Computed values

## PbIn16Se7S16(111) surface (space group Cm)
r2SCAN meta-GGA results
remark: perhaps lowered by a distortion
surface energy: 0.34 J/m2

## ZnO (space group P42/mnm)
r2SCAN meta-GGA results
magnetic moment per atom: 0.00 μB/atom
experiment: ZnO (P63mc): saturation moment per atom = 0.0045 μB (298 K, defect-induced, 480 nm sputtered oxygen-tuned film; thicker films diamagnetic, SQUID magnetometry)

## ScMn2 (space group Cmcm)
r2SCAN meta-GGA results
elastic shear modulus: 60 GPa
Young's modulus (Y): 138 GPa

## RbGd2AlTa2O10 (space group P2_1/c)
r²SCAN+rVV10 results
weighted surface energy of the Wulff shape: 0.82 J/m2
surface area fraction of the dominant form on the equilibrium crystal shape: 63 %
Wulff shape flatness: 3.09
elongation of the equilibrium crystal habit: 1
sphericity of the Wulff shape: 0.71
formation energy of a 5 nm nanoparticle: -3.252 eV/atom

## vanadium pentafluoride (space group I4)
r²SCAN+rVV10 results
incompressibility: 16 GPa

## Be2Al3As3Te2 (space group Imm2)
DFT (PBEsol) results
ΔE_f: -0.37 eV/atom

## MgBeAl2Si2N6 (space group P2_1), Na_i
r²SCAN, against HSE06's band edges results
donor ionization energy: 1.22 eV
deepest defect level measured from the nearest band edge: 1.22 eV

## BaY2Sn2Se (space group Pmmn)
r²SCAN+rVV10 results
ρ: 5.87 g/cm^3
energy above the lowest-energy combination of other phases: 46 meV per atom
cohesive energy per atom: 4.77 eV/atom
electronic density of states at the Fermi level N(E_F): 0.40 per eV per atom

## Na3(OH)Te (space group R3m)
r²SCAN+rVV10 results
theoretical band gap E_g: 2.87 eV

## MgZr3N4 (space group Pm-3m)
r2SCAN meta-GGA results
incompressibility: 244 GPa

## CaGe2O5 (space group Pbam)
r²SCANh results
ΔE_f: -2.29 eV/atom

## molybdenum sulfide selenide(0001) surface (space group P3m1)
r²SCAN+rVV10 results
surface energy: 0.20 J/m2

## phosphorus trioxide (space group P2_1)
HSE06+D3 results
cell volume per atom: 14.2 Å3/atom
experiment: P2O3 (P21/m): volume = 16.60 Å³/atom (diffraction)

## YHfF7 (space group P21)
r2SCAN meta-GGA results
ΔE_f: -4.25 eV/atom

## ordered NaTa0.5Nb0.5Te2 (space group P-6m2)
r²SCAN+rVV10 results
cell volume per atom: 24.9 Å3/atom

## BeInSiN3 (space group Cc)
TASK results
theoretical difference between the minimum direct gap and the fundamental gap with the TASK functional: 0.24 eV

## In4SnSe2S6 (space group Cm)
HSE06 hybrid DFT results
theoretical band gap E_g: 0.84 eV

## W3Te4Se2 (space group C2/c)
r²SCAN+rVV10 results
cell volume per atom: 24.2 Å3/atom

## NaMg3Pt2Ga2 (space group P3m1), (0001) surface
DFT (PBEsol) results
surface energy: 0.40 J/m2

## Ba2LaAlO5 (space group I4/mcm)
HSE06 hybrid DFT results
theoretical band gap E_g: 4.61 eV

## GeSb2Br2 (space group P-3m1)
r2SCAN meta-GGA results
optical dielectric constant calculated with r2SCAN: 8.57

## Sc3V2C4 (space group R-3m)
r2SCAN meta-GGA results
ΔE_f: -0.57 eV/atom

## Th3Sb2F6 (space group P-62m)
r²SCAN+rVV10 results
theoretical band gap E_g: 0.81 eV

## ScW2Mo(100) surface (space group F-43m)
r2SCAN meta-GGA results
surface energy: 2.60 J/m2